Computed values

NaCl-type caesium bromide by DFT-PBE (remark: without LO-TO splitting) -> top zone-centre optical mode 67 cm-1; vs observed: CsBr (Pm-3m): highest zone-centre phonon 76.39 cm⁻¹ (measured phonon dispersion)
Ni₂PdPt (space group C2/m, #12) by EAM (force field) (remark: without LO-TO splitting) -> top zone-centre optical mode 264 cm-1
rhombohedral barium titanium oxide by DFT-PBEsol (remark: without LO-TO splitting) -> top zone-centre optical mode 519 cm-1; vs observed: highest zone-centre phonon 522 cm⁻¹ (single crystal, Raman scattering)
Zn₃SnO₄ (space group P4/mmm, #123) by MACE-MPA-0 (machine-learned potential) (remark: without LO-TO splitting) -> top zone-centre optical mode 498 cm-1
GeHf₂N₄ (space group Pm, #6) by PET-MAD-S 1.6 (machine-learned potential) (remark: without LO-TO splitting) -> top zone-centre optical mode 882 cm-1
B2NP (space group R3m) by DFT-PBEsol (remark: without LO-TO splitting) -> top zone-centre optical mode 988 cm-1
CdZnTe2 (space group P-4m2) by MACE-MPA-0 (machine-learned potential) (remark: without LO-TO splitting) -> top zone-centre optical mode 152 cm-1
lonsdaleite-type elemental tin by DFT-PBE (remark: without LO-TO splitting) -> top zone-centre optical mode 182 cm-1; vs observed: Sn (β-Sn, I41/amd): highest zone-centre phonon 126.6 cm⁻¹ (Γ5 mode, zero-pressure value of fit to pressure data, Raman spectroscopy)
wurtzite MgO (space group P63mc), +2.25% biaxial strain in the (0001) plane by DFT-PBE (remark: without LO-TO splitting) -> top zone-centre optical mode 510 cm-1; vs observed: unstrained MgO (rocksalt, Fm-3m): highest zone-centre phonon 396 cm⁻¹ (single crystal, 300 K, infrared spectroscopic ellipsometry)
GaIn₂PAs₂ (space group Imm2, #44), biaxially strained by +1.5% in the (100) plane by DFT-r2SCAN (remark: without LO-TO splitting) -> top zone-centre optical mode 316 cm-1
InPO₃ (space group R3m, #160) by DFT (LDA) (remark: without LO-TO splitting) -> top zone-centre optical mode 1027 cm-1
AlInAsSb (space group P3m1, #156), uniaxial ε_[11-20] = +1%, ε⊥ = 0 by PET-OMat-S+D3(BJ) (machine-learned potential) (remark: without LO-TO splitting) -> top zone-centre optical mode 298 cm-1